Simulation summary

At the DFT (LDA) level, LiLaCdSb2 in Pmmm shows an atomic volume of 24.4 Å3/atom.

At the DFT (LDA) level, tetragonal ordered Mg$_{0.5}$Zn$_{0.5}$O in P$\bar{4}$m2, No. 115 (biaxial ε$_∥$ = +2%, (001) plane) shows an atomic volume of 11.4 Å3/atom.

According to DFT (PBEsol), CaCl2-type calcium bromide in Pnnm, No. 58 (biaxial ε$_∥$ = -2.4%, (100) plane) has an atomic volume of 31.3 Å3/atom. In experiments on unstrained CaBr2 (Pnnm), the volume is 32.74 Å³/atom (diffraction).

According to DFT (r2SCAN), perovskite barium tin oxide has an atomic volume of 14.1 Å3/atom. Measurements on it find a volume of 13.87 Å³/atom (diffraction).

At the DFT (PBEsol) level, tetragonal ordered GaP$_{0.5}$Sb$_{0.5}$ in P$\bar{4}$m2, No. 115 shows an atomic volume of 24.0 Å3/atom.

At the PET-OMAD-S (machine-learned potential) level, hexagonal intermetallic ScTi$_6$Ta in P$\bar{6}$m2, No. 187 shows an atomic volume of 17.4 Å3/atom.

At the DFT (r2SCAN) level, Ba3GeSe4 in P4/mmm shows an atomic volume of 33.7 Å3/atom.

At the DFT (PBE) level, Pb3SnSe4 in P4/mmm (+2.4% uniaxial strain along [110]) shows an atomic volume of 30.1 Å3/atom.

At the DFT (PBEsol) level, hexagonal nickel(II) telluride shows an atomic volume of 17.7 Å3/atom. Experiment gives it a volume of 18.15 Å³/atom (diffraction).

At the DFT (PBEsol) level, orthorhombic rhenium molybdenum oxide ReMoO$_6$ in Pmm2, No. 25 shows an atomic volume of 13.5 Å3/atom.

At the optB86b-vdW level, rutile hafnium dioxide in P4$_2$/mnm, No. 136 shows an atomic volume of 12.5 Å3/atom. In the lab, HfO2 (P21/c) shows a volume of 11.53 Å³/atom (diffraction).

At the DFT (PBEsol) level, KRbO8I2 in R-3m shows an atomic volume of 21.0 Å3/atom.

At the SevenNet-l3i5 (machine-learned potential) level, cubic intermetallic Co$_7$Ru in Im$\bar{3}$m, No. 229 shows an atomic volume of 11.1 Å3/atom.

At the DFT (r2SCAN) level, orthorhombic ordered Sn$_{0.5}$Si$_{0.5}$O$_2$ in Pmmm, No. 47 shows an atomic volume of 10.1 Å3/atom.

According to DFT (r2SCAN), tetragonal intermetallic Ti$_3$Ga in P4/mmm, No. 123 has an atomic volume of 16.5 Å3/atom. Experimentally, Ti3Ga (P63/mmc) has a volume of 16.54 Å³/atom (diffraction).

According to PET-OMat-S (machine-learned potential), hexagonal C$_2$SiW in P6$_3$mc, No. 186 (biaxial ε$_∥$ = -1%, (11$\bar{2}$0) plane) has an atomic volume of 11.6 Å3/atom.

According to PET-OMAD-S (machine-learned potential), hexagonal Al$_2$As$_3$Cr$_6$GaMg in P$\bar{6}$m2, No. 187 has an atomic volume of 13.7 Å3/atom.

According to DFT (LDA), tetragonal intermetallic LaSn$_2$Pb in P4/mmm, No. 123 has an atomic volume of 26.8 Å3/atom.

According to DFT (PBE), trigonal barium strontium zirconium oxide Ba$_2$SrZr$_3$O$_9$ in P$\bar{3}$m1, No. 164 has an atomic volume of 15.0 Å3/atom.

According to GFN1-xTB (tight binding), face-centered cubic copper (biaxial ε$_∥$ = +3%, (110) plane) has an atomic volume of 14.4 Å3/atom. In experiments on unstrained Cu (Fm-3m), the volume is 11.81 Å³/atom (diffraction).

According to PET-OMAD-S (machine-learned potential), tetragonal indium scandium aluminum oxide In$_2$ScAlO$_6$ in P4/mmm, No. 123 (pressure: 10 GPa) has an atomic volume of 10.7 Å3/atom.

According to PET-OMAD-S (machine-learned potential), CsW2S6 in Fd-3m has an atomic volume of 26.7 Å3/atom.

At the PBE+U level, Cr3Sn2O9 in Cc shows an atomic volume of 14.6 Å3/atom.

According to DFT (PBEsol), monoclinic intermetallic Fe$_3$Pt$_2$Pd$_3$Ni$_4$ in P2/m, No. 10 has an atomic volume of 12.7 Å3/atom.